When InScYN3 (space group I4mm, No. 107) (-3% biaxial strain in the (100) plane) is calculated with GGA-PBEsol, the average volume per atom is 12 Å³/atom. We ran SevenNet-0 (machine-learned potential) on YZrS2 (space group R-3m) (at 9 GPa) (remark: doubtful: it relaxed to a cell whose proportions differ from the given one's by over 8%) and found that its average volume per atom is 18 Å³/atom. When Mo5Ta3 (space group Pmmm, No. 47) is calculated with EAM (force field), the average volume per atom is 16 Å³/atom. When MnCd2O4 (space group Fmmm, No. 69) is calculated with DFT-LDA, the average volume per atom is 11 Å³/atom. When cubic K2SnCl6 (space group Fm-3m) is calculated with r2SCAN meta-GGA, the average volume per atom is 28 Å³/atom. Experimentally, it has a volume of 27.64 Å³/atom (diffraction). When Ba2TiNbSe6 (space group P-3m1) is calculated with PET-OMAD-S (machine-learned potential), the average volume per atom is 25 Å³/atom. When AlGa2InO6 (space group Cm, No. 8) (at 9 GPa) is calculated with GGA-PBE, the average volume per atom is 10 Å³/atom. We ran PBE+D3(BJ) on WMo2VS8 (space group Pmm2) (-0.75% biaxial strain in the (100) plane) and found that its average volume per atom is 17 Å³/atom. We ran GFN1-xTB (tight binding) on ordered Ga0.5Al0.5P (space group P-4m2, No. 115) and found that its average volume per atom is 22 Å³/atom. When Al4Cd (space group R-3m, No. 166) (+2% uniaxial strain along [11-20]) is calculated with SevenNet-l3i5 (machine-learned potential), the average volume per atom is 18 Å³/atom. We ran GGA-PBE on LuYO3 (space group P3m1) (+2% biaxial strain in the (0001) plane) and found that its average volume per atom is 14 Å³/atom. We ran SevenNet-0 (machine-learned potential) on ordered Ge0.5Si0.5O2 (space group C2, No. 5) and found that its average volume per atom is 16 Å³/atom. We ran GGA-PBEsol on InAsS2 (space group P-6m2, No. 187) and found that its average volume per atom is 22 Å³/atom. We ran MS2 on ordered LiMg0.5Hg0.5 (space group Fm-3m, No. 225) and found that its average volume per atom is 17 Å³/atom. When Sn2C5Si (space group R3m, No. 160) is calculated with PET-OMAD-S (machine-learned potential), the average volume per atom is 12 Å³/atom. We ran PET-OMAD-S (machine-learned potential) on AgPO2 (space group P4mm, No. 99) (at 1.5 GPa) and found that its average volume per atom is 12 Å³/atom. When RhFe3N (space group Pm-3m, No. 221) (+0.8% biaxial strain in the (111) plane) is calculated with DFT-LDA, the average volume per atom is 10 Å³/atom. When zincblende CuCl (space group F-43m, No. 216) is calculated with GGA-PBE, the average volume per atom is 20 Å³/atom. Measurements on CuCl (F-43m) find a volume of 19.90 Å³/atom (diffraction). We ran SevenNet-l3i5 (machine-learned potential) on AlCdS2Cl (space group P2/m, No. 10) and found that its average volume per atom is 24 Å³/atom. We ran GGA-PBEsol on ScInCu2O4 (space group P2/m, No. 10) and found that its average volume per atom is 13 Å³/atom. When Ga3AsSb2 (space group I-4m2, No. 119) is calculated with GGA-PBEsol, the average volume per atom is 27 Å³/atom. We ran GGA-PBE on cubic ZrPbO3 (space group Pm-3m, No. 221) and found that its average volume per atom is 15 Å³/atom. In experiments on ZrPbO3 (Pbam), the volume is 14.27 Å³/atom (100 K, diffraction). We ran r2SCAN meta-GGA on Ag5In3O4 (space group C2/m, No. 12) (at 6 GPa) and found that its average volume per atom is 17 Å³/atom. We ran CHGNet 0.3.0 (machine-learned potential) on NiCo2RuSi8 (space group Cmmm, No. 65) (at 7.5 GPa) (remark: doubtful: it relaxed to a cell whose proportions differ from the given one's by over 8%) and found that its average volume per atom is 13 Å³/atom. We ran GFN1-xTB (tight binding) on ordered NiGe0.25Si0.75 (space group Amm2, No. 38) (+0.75% biaxial strain in the (001) plane) and found that its average volume per atom is 14 Å³/atom. When Pt6HfSi6 (space group P6/mmm, No. 191) (at 10 GPa) is calculated with GGA-PBEsol, the average volume per atom is 15 Å³/atom. When SnSi6C3 (space group Cm, No. 8) (at 6 GPa) is calculated with GGA-PBEsol, the average volume per atom is 13 Å³/atom. When AsVS2Se2 (space group P3m1, No. 156) is calculated with PBE+D3(BJ), the average volume per atom is 19 Å³/atom. We ran MACE-MPA-0 (machine-learned potential) on TaIrAl2 (space group I-4m2) (-2.4% uniaxial strain along [110]) and found that its average volume per atom is 15 Å³/atom. We ran GGA-PBE on Zn3CdS2Te2 (space group P-4m2, No. 115) (+0.8% biaxial strain in the (001) plane) and found that its average volume per atom is 26 Å³/atom. When Ag2Cu3AuSn2 (space group Pm) (-1% biaxial strain in the (001) plane) is calculated with GGA-PBE, the average volume per atom is 17 Å³/atom. We ran MACE-MPA-0+D3(BJ) (machine-learned potential) on Al2Ga2PSb3 (space group Pm, No. 6) (+0.75% biaxial strain in the (001) plane) and found that its average volume per atom is 27 Å³/atom.